ScLuAl₂O₆ [I4̄2m] was studied in r2SCAN, where its mean atomic volume equals 10 Å³ per atom.
Within PBE+D3(BJ), 3R-tungsten disulfide ((0001) in-plane biaxial strain of -2.25%, no out-of-plane cell relaxation) is found to have a mean nearest-neighbor separation of 2.393 Å, a shortest W–X distance (X in the first shell) of 2.392 Å and a d_max from W to its first coordination shell of 2.393 Å.
Ta₃Mn₃Sb₂ [Pmm2] was studied in PBE, where its mean atomic volume equals 17 Å³ per atom.
CdS (cadmium sulfide) [P3m1] ((0001)-plane biaxial strain: -1.5%) was studied in Stillinger-Weber (force field), where its mean atomic volume equals 24 Å³ per atom. As measured, unstrained CdS (F-43m) has a volume of 24.81 Å³/atom (diffraction).